- Cd2Zn4Se4STe [P1, #1]: r2SCAN meta-GGA total (electronic + ionic) dielectric constant 9.7
- strontium zinc oxide [R-3m, #166]: DFT (PBEsol) total (electronic + ionic) dielectric constant 6.9
- Sr2HgO2Br2 [C2/m, #12]: DFT (PBEsol) total (electronic + ionic) dielectric constant 11.3
- germania [P21/c, #14], on the lattice of TiO2: DFT (PBEsol) (remark: doubtful) total (electronic + ionic) dielectric constant 44.8 [experimental value: unstrained GeO2 (P42/mnm): static permittivity = 14.5 (single crystal, in the basal plane, infrared reflectance)]
- Mg5Se2Te3 [I-4m2, #119], on the lattice of Mg5S2Te3: r2SCAN meta-GGA total (electronic + ionic) dielectric constant 6.9
- alpha-calcium fluoride: DFT-LDA total (electronic + ionic) dielectric constant 7.1 [experimental value: static permittivity = 6.483 (fluorite, 15 K, TE011 dielectric resonator)]
- CdN6 [C2], at 10 GPa: r2SCAN meta-GGA total (electronic + ionic) dielectric constant 21.4
- Rb2Ca2SbBi [P4mm, #99], +3% uniaxial strain along [100]: DFT (PBEsol) (remark: doubtful) total (electronic + ionic) dielectric constant 12.9
- MgZn2SeTe2 [Imm2, #44]: r2SCAN meta-GGA total (electronic + ionic) dielectric constant 9.1
- orthorhombic barium disilicide: DFT (PBEsol) (remark: doubtful) total (electronic + ionic) dielectric constant 20.4
- ZnAl2TiO6 [R3, #146]: r2SCAN meta-GGA total (electronic + ionic) dielectric constant 16.4
- Na5InO4 [C2/m, #12]: DFT (PBEsol) (remark: doubtful) total (electronic + ionic) dielectric constant 6.7
- BaRuCdH6 [Cm, #8]: DFT (PBEsol) (remark: doubtful) total (electronic + ionic) dielectric constant 18.7
- YGa3N4 [Pmm2, #25]: r2SCAN+D3(BJ) total (electronic + ionic) dielectric constant 11.5
- HfZrSi2O8 [I-4m2]: DFT (PBEsol) total (electronic + ionic) dielectric constant 12.4
- Bi2GaO4F [C2/m, #12]: r2SCAN+D3(BJ) total (electronic + ionic) dielectric constant 62.2
- Ba3Sn2O7 [Cmmm, #65], +2% biaxial strain in the (001) plane: DFT (PBEsol) total (electronic + ionic) dielectric constant 31.0
- K2AcLaO4 [P2/m, #10]: DFT (PBEsol) total (electronic + ionic) dielectric constant 18.8
- wolframite indium tantalate, +4.5% shear strain between [100] and [010]: r2SCAN meta-GGA total (electronic + ionic) dielectric constant 17.0
- HfTi2Pt4As4 [I-42m, #121]: DFT (PBEsol) (remark: doubtful) total (electronic + ionic) dielectric constant 23.6
- Fr2Cu2TiTe4 [C222, #21]: r2SCAN meta-GGA total (electronic + ionic) dielectric constant 9.2
- Al4SiGe3P4 [Cm, #8], -1% biaxial strain in the (001) plane: r2SCAN meta-GGA (remark: doubtful) total (electronic + ionic) dielectric constant 11.0
- CdIn2Te2Se2 [C2]: DFT (PBEsol) (remark: doubtful) total (electronic + ionic) dielectric constant 12.8
- calcium hexafluoroplumbate [Fm-3m, #225], at 4 GPa: DFT (PBEsol) total (electronic + ionic) dielectric constant 6.1
- Mg2ZnO3 [Immm, #71]: r2SCAN meta-GGA total (electronic + ionic) dielectric constant 13.3
- Cd2HgZnS4 [Pmm2, #25]: DFT (PBEsol) (remark: doubtful) total (electronic + ionic) dielectric constant 12.1
- BaCdPH [P63mc]: r2SCAN meta-GGA total (electronic + ionic) dielectric constant 13.6
- LiZn2AlO4 [I-42m, #121]: r2SCAN+D3(BJ) total (electronic + ionic) dielectric constant 7.0
- BaSrPI [R3m, #160]: r2SCAN meta-GGA total (electronic + ionic) dielectric constant 11.3
- Sc2SeS2 [Pm, #6]: r2SCAN meta-GGA total (electronic + ionic) dielectric constant 16.5
- Li5PSe [P4/mmm, #123]: DFT (PBEsol) total (electronic + ionic) dielectric constant 16.2
- Ba4Hf3ZrO12 [P4/mmm, #123]: r2SCAN meta-GGA total (electronic + ionic) dielectric constant 42.7